Simulation summary

Formula, Symmetry, System, measured, Method, Remark, Atomic volume [Å³/atom]
monoclinic CsRb3Tl2In2Te4, "Pm, no. 6", -, -, r²SCAN, -, 43
α-cristobalite silicon(IV) oxide, "P41212, no. 92", (001) in-plane biaxial strain of -0.5%, unstrained SiO2 (P41212): volume = 14.35 Å³/atom (diffraction), GGA-PBEsol, -, 15
Zr2O, P-3m1, -, -, MS2, -, 16
orthorhombic ScRhZn2Cd2, "Imm2, no. 44", -, -, r²SCAN, -, 17
tetragonal MnGaSi, "I4/mmm, no. 139", -, -, r²SCAN, -, 13
Co4NiPtGa6, I4/mmm, -, -, r²SCAN, -, 12
rhombohedral YTaN2, "R-3m, no. 166", -, -, HSE, -, 12
rhombohedral SrRhF6, "R-3, no. 148", -, -, GGA-PBEsol, doubtful: two programs disagree under PBEsol, 17